First-principles data

1. Ni5Ga3 (Pmm2): r²SCAN bulk modulus 189 GPa
2. brucite-type Mn(OH)2: r2SCAN+rVV10 bulk modulus 58 GPa; vs experiment: bulk modulus 37 GPa (CdI2-type layered hydroxide, high-pressure powder XRD)